Computed values

crystal, symmetry, case, experiment, functional, remark, result
Ni3Sn4, C2/m, -, -, LDA, -, electronic density of states near the Fermi level (within about 0.2 eV) 0.414 states/eV per atom
HfWCN, P3m1, -, -, LDA, -, electronic density of states near the Fermi level (within about 0.2 eV) 0.340 states/eV per atom; mean Fermi velocity ⟨v_F⟩ 3.796 10⁵ m/s
PbSi3C2Ge2, P3m1, -, -, PBE, -, electronic density of states near the Fermi level (within about 0.2 eV) 0.208 states/eV per atom
AgSbF2Br2, P4mm, +0.5% biaxial strain in the (001) plane, -, PBE+D3(BJ), -, electronic density of states near the Fermi level (within about 0.2 eV) 0.079 states/eV per atom; energy relative to the unstrained structure 0.091 meV atom⁻¹; direction-averaged in-plane stress σ_ip (positive for tension) 0.269 GPa
NbSi3C4, P3m1, -, -, PBEsol, -, electronic density of states near the Fermi level (within about 0.2 eV) 0.325 states/eV per atom
BaN2, C2/c, -2.4% uniaxial strain along [100], -, PBEsol, -, electronic density of states near the Fermi level (within about 0.2 eV) 0.474 states/eV per atom; energy relative to the unstrained structure 1.553 meV atom⁻¹; uniaxial tensile stress (negative in compression) -1.154 GPa
IrNi3, Pmm2, -, -, PBEsol, -, electronic density of states near the Fermi level (within about 0.2 eV) 1.609 states/eV per atom; mean Fermi velocity ⟨v_F⟩ 1.943 10⁵ m/s; electron spin polarization in an energy window around E_F -46.40 %; largest on-site spin moment 0.776 μ_B; shear modulus (VRH average) 95.58 GPa; VRH-averaged elastic modulus E 254.9 GPa
CdYPd, P-62m, -, -, LDA (VWN), -, electronic density of states near the Fermi level (within about 0.2 eV) 0.735 states/eV per atom
TaMoS4, Pm, -, -, optB88-vdW, -, electronic density of states near the Fermi level (within about 0.2 eV) 0.444 states/eV per atom
Ti, P6/mmm, at 12 GPa, Ti (P63/mmc) at ambient pressure: plasma energy 2.52 eV (Drude fit by eye to infrared optical constants), PBE, -, "electronic density of states near the Fermi level (within about 0.2 eV) 0.934 states/eV per atom; Drude ħω_p (rms average over x, y and z) 3.627 eV; intraband plasma frequency ω_p (E ∥ ab) 3.610 eV; intraband plasma energy for polarisation parallel to the c axis 3.661 eV; ρ_0λ averaged over transport directions 11.95 10⁻¹⁶ Ω m²; ρλ perpendicular to the c-axis 11.59 10⁻¹⁶ Ω m²"
GeWO5, Pm, on the lattice of SnWO5, -, PBEsol, doubtful, electronic density of states near the Fermi level (within about 0.2 eV) 0.086 states/eV per atom
Ti2V2Si3Ge, Pm, -1% uniaxial strain along [010], -, r²SCAN, -, electronic density of states near the Fermi level (within about 0.2 eV) 0.628 states/eV per atom; energy relative to the unstrained structure 0.873 meV atom⁻¹; uniaxial tensile stress (negative in compression) -1.980 GPa
InFeO3, Pm-3m, -, -, PBEsol, -, electronic density of states near the Fermi level (within about 0.2 eV) 0.463 states/eV per atom; electron spin polarization in an energy window around E_F -48.03 %; largest on-site spin moment 2.566 μ_B
AgIn2, C2/m, -, -, SCAN, -, electronic density of states near the Fermi level (within about 0.2 eV) 0.354 states/eV per atom; mean Fermi velocity ⟨v_F⟩ 11.63 10⁵ m/s
CeAuSn, P63mc, -, -, r²SCAN, -, electronic density of states near the Fermi level (within about 0.2 eV) 0.667 states/eV per atom; electron spin polarization in an energy window around E_F 88.22 %; largest on-site spin moment 0.956 μ_B
NbWO4, Cmmm, -1.6% uniaxial strain along [100], -, r²SCAN, "doubtful: the average over energy may be far from the value at the Fermi level itself, and can even change the other way", electronic density of states near the Fermi level (within about 0.2 eV) 0.479 states/eV per atom